{"formula": "(110)-oriented CuHfPd surface", "sg": "I4mm, #107", "case": "7.1 Å film", "xc": "PET-MAD-S 1.6 (machine-learned potential)", "surface energy [J/m2]": 1.68}
{"formula": "AlIn₂PSb₂", "sg": "I4̄m2, #119", "xc": "r²SCAN", "electron effective mass [m_e]": 0.06}
{"formula": "Ir8Rh", "sg": "I4/mmm", "xc": "SevenNet-0 (machine-learned potential)", "volume [Å³/atom]": 14.5}
{"formula": "Ga₂Ru", "sg": "Fddd, #70", "xc": "TM", "remark": "doubtful: the cell isn't fully relaxed", "formation energy [eV/atom]": -0.53, "experiment": "formation enthalpy -123 kJ/mol (give or take 0.017, by direct synthesis calorimetry)"}
{"formula": "BaPdO3", "sg": "C2/m", "case": "(100) surface, 9.7 Å film", "xc": "r²SCAN+SOC", "electron affinity [eV]": 2.17}
{"formula": "(010)-oriented AgBaBiTe₃ surface", "sg": "P2₁/m, #11", "case": "9.0 Å film", "xc": "HISS", "theoretical smallest direct gap [eV]": 1.865}
{"formula": "Cu₂In₂NiPdZr₂", "sg": "P4̄m2, #115", "case": "Cd_Cu (site 2 of 2), 1 in 8", "xc": "HISS", "density of states within about 0.4 eV of the Fermi level [states/eV per atom]": 0.246}
{"formula": "SeZn₄Zr₃", "sg": "I4/mcm, #140", "case": "Mg_Zn, 1 in 16", "xc": "PET-OMat-S (machine-learned potential)", "substitution energy [eV]": 0.69}